Ti₃Te₂ in I4/mmm was studied in r2SCAN+rVV10, where its net magnetization equals 0.00 μB/atom.

Within r2SCAN meta-GGA, ZnVSF₅ in P1̄ is found to have a net magnetization of 0.00 μB/atom.

manganese metastannate in R3c was studied in r2SCAN+U, where its net magnetization equals 0.00 μB/atom.

Sr₂CoO₂Br₂ in I4/mmm was studied in r2SCAN+U+rVV10, where its net magnetization equals 0.00 μB/atom.

Within r2SCAN+rVV10, chromium diselenide in P6₃/mmc is found to have a net magnetization of 0.00 μB/atom.

Within r2SCAN meta-GGA, NiCr₃(SO₄)₆ in R3 is found to have a net magnetization of 0.18 μB/atom.

Within r2SCAN meta-GGA, Ti₃Te in I4̄ is found to have a net magnetization of 0.04 μB/atom.

GdY₁₅O₂₄ in C2 was studied in r2SCAN meta-GGA, where its net magnetization equals 0.17 μB/atom.

Within r2SCAN+U, rhombohedral lanthanum cobalt manganite is found to have a net magnetization of 0.60 μB/atom. When La2CoMnO6 (P21/c) is measured, the saturation moment per atom is 0.568 μB (powder, 5 K, vibrating-sample magnetometry at 5 T).

rutile palladium dioxide was studied in r2SCAN meta-GGA, where its net magnetization equals 0.05 μB/atom.

Within r2SCAN meta-GGA, CrCoP in Pnma is found to have a net magnetization of 0.47 μB/atom.

Within r2SCAN+U, Sc3MoO6 in R-3 is found to have a net magnetization of 0.00 μB/atom.

Na₂Ir(OH)₆ in P1̄ was studied in r2SCAN+rVV10, where its net magnetization equals 0.00 μB/atom.

Within r2SCAN meta-GGA, Nb₄O₅ in P4₂/nmc is found to have a net magnetization of 0.00 μB/atom.

purple bronze TlMo₆O₁₇ was studied in r2SCAN meta-GGA, where its net magnetization equals 0.00 μB/atom.

Within r2SCAN meta-GGA, MnFe3Al2 in Cmmm is found to have a net magnetization of 1.71 μB/atom.

CeRh₂P₂ in P4/nmm was studied in r2SCAN meta-GGA, where its net magnetization equals 0.00 μB/atom.

Ni₂FePdO₆ in R3 was studied in r2SCAN meta-GGA, where its net magnetization equals 0.00 μB/atom.

Ni₂GaO₄ in Fd3̄m was studied in r2SCAN+U, where its net magnetization equals 0.43 μB/atom.

Ti₂VC₂ in C2/m was studied in r2SCAN meta-GGA, where its net magnetization equals 0.00 μB/atom.

NiMnS₄ in C2/m was studied in r2SCAN+rVV10, where its net magnetization equals 0.00 μB/atom.

Within r2SCAN meta-GGA, Sr2Cu2CoO2S2 in I4/mmm is found to have a net magnetization of 0.00 μB/atom.

Within r2SCAN meta-GGA, BaTi2As2O in P4/mmm is found to have a net magnetization of 0.00 μB/atom.

La8CN3 in C2/m was studied in r2SCAN+rVV10, where its net magnetization equals 0.16 μB/atom.

Within r2SCAN meta-GGA, LaVOSe₂ in C2/m is found to have a net magnetization of 0.00 μB/atom.

Within r2SCAN meta-GGA, MnVO₃-II is found to have a net magnetization of 1.20 μB/atom.

Within r2SCAN+rVV10, LiRuCl₂F₄ in P4̄2₁m is found to have a net magnetization of 0.00 μB/atom.

Within r2SCAN meta-GGA, Ag₃CrF₇ in Cm is found to have a net magnetization of 0.18 μB/atom.

MnAsTe4 in P2/m was studied in r2SCAN+rVV10, where its net magnetization equals 0.44 μB/atom.

Within r2SCAN+rVV10, SrIn₂NpCl₈ in P2/m is found to have a net magnetization of 0.26 μB/atom.

Within r2SCAN meta-GGA, La3FeInS7 in P63 is found to have a net magnetization of 0.00 μB/atom.

Ba2RuIrSi2 in P-4m2 was studied in r2SCAN+rVV10, where its net magnetization equals 0.11 μB/atom.